Simulation summary

According to vdW-DF, TiRhP (space group F-43m) has a computed E_g (direct) of 1.864 eV.

According to PBEsol+DMFT, Nb3CrC4 (space group Pm-3m, cubic) (+2% biaxial strain in (001), no Poisson relaxation) has a highest long-lived on-site d-electron moment in the paramagnetic (PM) phase of 1.935 Bohr magnetons and a largest instantaneous d-shell magnetic moment of 2.602 Bohr magnetons.

According to AM05, Tl2PbI3Cl (space group Cm, monoclinic) (remark: doubtful) has a hole effective mass m_h* harmonically averaged over directions of 1.297 m0.

Experiment gives unstrained WP2 (Cmc21) a band gap of 0 eV (a metal, no gap). At the HSE06 level, β-WP2 (applied [010]–[100] shear of +4.5%) shows a computed electronic band gap of 0.00 eV.

According to PBEsol, BaIrNiAu (space group R3m, rhombohedral) has an electrical resistivity at 300 K of 21.5 μΩ·cm.

According to LDA, CoNiGeSi3 (space group R3m, rhombohedral) has a DOS within ~0.2 eV of E_F of 0.193 states/eV per atom.

According to MACE-MPA-0 (machine-learned potential), Mg3Zn3GeO8 (space group C2/m, monoclinic) has a VRH shear modulus G of 69.42 GPa, a VRH-averaged elastic modulus E of 178.2 GPa, a highest Γ-point phonon frequency of the simulation cell of 555.2 cm-1, a mixing enthalpy with respect to Fm-3m Mg6GeO8 and Fm-3m Zn6GeO8 of -4.741 meV per atom, a VRH Poisson's ratio of 0.283 and a polycrystalline longitudinal sound velocity of 6.817 km/s.

At the PBEsol level, zinc-blende AlP (space group F-43m, cubic) (uniaxial strain ∥ [110]: -1%) shows an energy relative to the unstrained structure of 0.798 meV per atom and a uniaxial stress (+ tensile, − compressive) of -1.250 GPa.

At the PBEsol level, Y2HfN3 (space group I4/mmm, tetragonal) (remark: without LO-TO splitting) shows a maximum zone-center phonon frequency (no LO-TO splitting) of 563 cm-1.

According to PET-OMat-S (machine-learned potential), SnSi2 (space group I4_1/amd, tetragonal) (-2.25% (001) biaxial strain) has an energy relative to the unstrained structure of 8.932 meV per atom and a mean in-plane stress σ_∥ (positive = tensile) of -2.586 GPa.

According to HSEsol, CoCuAg8 (space group Cmmm, orthorhombic) (remark: not the ground state) has a volume per atom of 15.9 A^3/atom.

According to PBEsol, Cd2Be2SSe3 (space group Amm2, orthorhombic) has an ε_s of 10.0.